Computed values

formula, symmetry, system, method, remark, result, experimental value
AgCo3Ca2, R-3m, -, PBEsol, -, formation energy 0.09 eV per atom, -
In2GaTe2S, P4mm, at 4 GPa, LAK, -, reflectance at 589 nm 36.61 %; refractive index at 589 nm 2.949; extinction coefficient at 589 nm 1.737; refractive index at 193 nm 1.333; extinction coefficient at 193 nm 2.283, -
SrCF, C2/m, -3% equibiaxial strain in (001), r2SCAN, -, mean electron effective mass 0.86 electron masses, -
LuYH2O2S2, Pm, -, r2SCAN, -, formation energy -2.27 eV per atom, -
Cu3BaO4, Pm-3n, -, BEEF-vdW, -, reflectance at 589 nm 30.73 %; refractive index at 589 nm 1.811; extinction coefficient at 589 nm 1.599; refractive index at 193 nm 1.242; extinction coefficient at 193 nm 0.939, -
SnNaBr3, P21, -, rev-vdW-DF2, -, lattice constant a 4.289 Å; lattice constant b 7.328 Å; lattice constant c 10.42 Å; density 3.953 g/cm³; mean distance to the nearest neighbour 2.879 Å, -
Al3Cu2Ru, P-3m1, -, r2SCAN, -, formation energy -0.44 eV per atom, -
PdCo4, I4/mmm, -0.75% equibiaxial strain in (100), PET-OMat-S (machine-learned potential), -, "energy relative to the unstrained cell 1.357 meV/atom; mean in-plane stress, positive in tension -2.473 GPa", -
Zr2BiKO6, R3, -, HSE06, -, volume 14.4 Å³ per atom, -
PtTaSi, P-62m, -, PBEsol, -, formation energy -0.72 eV per atom, -
ordered W0.75Mo0.25O3, I4mm, -, PET-MAD-S 1.6 (machine-learned potential), -, lowest optical phonon at the zone centre (negative if imaginary) -168.0 cm⁻¹, -
AlCuF6, R-3, -, optPBE-vdW, -, net magnetic moment 0.25 μB per atom, -
AuNaKRbF6, F-43m, -, LAK, -, density of states within about 0.2 eV of the Fermi level 0.912 states/eV per atom, -
VO, P63mc, -, revTPSS, -, volume 10.1 Å³ per atom, VO (Fm-3m): volume 8.57 Å³/atom (diffraction)
AlGaNb2O8, Cm, +1% uniaxial strain along [001], r2SCAN, -, volume 12.2 Å³ per atom, -
SrPbW2S8, I-4, -, PBEsol, doubtful, hole mass (harmonic mean over directions) 1.190 m_e, -
Tl6WO12, R-3, +4.5% shear strain between [11-20] and [0001], HSE06, -, onset of strong absorption (10 per μm) 2.965 eV; reflectance at 589 nm 21.60 %; refractive index at 589 nm 2.730; extinction coefficient at 589 nm 0.127; refractive index at 193 nm 1.711; extinction coefficient at 193 nm 1.337, -
CuGa2AsS2, I-4m2, -, PBEsol, -, shear modulus (Hill average) 37.93 GPa; Young's modulus (Hill average) 98.08 GPa; elastic constant C11 142.0 GPa; elastic constant C12 33.86 GPa; elastic constant C13 62.12 GPa; elastic constant C33 110.6 GPa, -
Cd3Zr, Pm-3m, -, MACE-MPA-0 (machine-learned potential), -, formation energy -0.12 eV per atom, -
ordered In0.2Al0.8As0.2Sb0.8, Imm2, -, GW (G₀W₀@r²SCAN), -, calculated band gap 1.77 eV, -
Ni2SiO4 spinel, -, +1% equibiaxial strain in (001), PBEsol+DMFT, -, calculated band gap 5.29 eV, -
BiPd12Y2As, I4/mmm, -, PBEsol, -, volume 16.3 Å³ per atom, -
ordered GeSe0.5Te0.5, Pmn21, +2.4% equibiaxial strain in (010), r²SCAN+rVV10, -, calculated band gap 0.88 eV, -
Bi5InBa2, I4mm, -, PBEsol, -, density 9.219 g/cm³; mean distance to the nearest neighbour 3.400 Å; lattice constant a 7.080 Å; lattice constant c 10.31 Å; mean distance from the In site to its 4 nearest neighbours 3.316 Å, -
Nb3HfC2P2, P3m1, -, RPA@r²SCAN, -, formation energy -0.98 eV per atom, -
FeMn7, Fm-3m, -, PBEsol, -, density of states within about 0.2 eV of the Fermi level 1.451 states/eV per atom; shear modulus (Hill average) 153.4 GPa; Young's modulus (Hill average) 395.5 GPa; elastic constant C11 446.5 GPa; elastic constant C12 245.7 GPa; elastic constant C44 203.8 GPa, -
Ga5AlAs2Sb4, C2, -, PBEsol0, -, calculated smallest direct gap 1.427 eV, -
NbSrAsO2, P4/mmm, -, MACE-MPA-0 (machine-learned potential), -, volume 17.7 Å³ per atom, -
InNi2La2, P4/mbm, +1.2% equibiaxial strain in (100), r2SCAN, -, volume 22.7 Å³ per atom, -
C6H12N2Te4, P-1, -, MN15, -, onset of strong absorption (10 per μm) 3.014 eV; reflectance at 589 nm 16.71 %; refractive index at 589 nm 2.383; extinction coefficient at 589 nm 0.000; refractive index at 193 nm 2.354; extinction coefficient at 193 nm 0.721, -
Ni2Cu, P-3m1, -0.75% biaxial strain in the (0001) plane, PET-OMat-S (machine-learned potential), -, "energy relative to the unstrained cell 1.538 meV/atom; mean in-plane stress, positive in tension -3.033 GPa", -
WZr4N4, I4/m, -, PBEsol, -, formation energy -1.59 eV per atom, -